LaYO3 in P3m1; r2SCAN; computed E_g (direct) 4.885 eV
KScSn2O6 in No. 25, (010) biaxial strain, ε = -1.5%; PET-OMat-S (machine-learned potential); V/N 13.7 A^3/atom
TaVCN in No. 157; PET-OMAD-S (machine-learned potential); enthalpy of formation -0.80 eV atom⁻¹
PtPd4 in R-3m, -1% uniaxial strain along [0001]; PBEsol; computed E_gap 0.00 eV
FeCdO4 in No. 74, at p = 9 GPa; PBEsol; a-axis length 5.109 angstrom; cell length b 5.837 angstrom; lattice constant c 9.695 angstrom; volumetric mass density 5.336 g/cm3; average nearest-neighbour interatomic distance 1.744 angstrom; avg. NN distance at the Fe site (6 neighbors) 1.847 angstrom
TaAg in No. 65; r2SCAN (remark: without LO-TO splitting); highest-frequency Γ mode without LO–TO splitting 163 cm⁻¹
Mn2Si5 in P4/mmm; PBE; volumetric mass density 4.370 g/cm3; average nearest-neighbour interatomic distance 2.373 angstrom; a-axis length 2.734 angstrom; lattice constant c 25.45 angstrom; average distance from the Mn site to its first coordination shell 2.454 angstrom
Pd2GeSi in Pmn21, -3% biaxial strain in the (010) plane, other dimensions held; PBEsol; average nearest-neighbour interatomic distance 2.442 angstrom; minimum distance from Si to its nearest neighbors 2.404 angstrom; d_max from Si to its first coordination shell 2.796 angstrom
Mn4Zr3Si6 in No. 139; PBE; a-axis length 3.708 angstrom; lattice constant c 28.74 angstrom
SnGeS2 in No. 31, shear strain of +5.4% between the [001] and [100] directions; GLLB-SC; harmonic mean of the directional hole effective masses 0.369 m_0
Mg5Zn2O7 in No. 12; PBEsol; V/N 9.5 A^3/atom
Na2AgCuO4 in No. 38; SevenNet-0 (machine-learned potential) (remark: without LO-TO splitting); highest-frequency Γ mode without LO–TO splitting 558 cm⁻¹
pyrite-type HAlO2, input structure: Pa-3; PBEsol; V/N 6.8 A^3/atom [measured: HAlO2 (Pnma): volume = 7.38 Å³/atom (diffraction)]
Ag2FBr in No. 166; PBE; V/N 19.5 A^3/atom
Ca2PbHf3O9 in No. 123, with the lattice vectors of Sr2PbHf3O9; HSE06@PBE; computed E_gap 4.16 eV
rock-salt calcium monosulfide, (111) biaxial strain, ε = +2.4%; PET-OMat-S (machine-learned potential); V/N 24.1 A^3/atom [measured: unstrained CaS (Fm-3m): volume = 23.03 Å³/atom (diffraction)]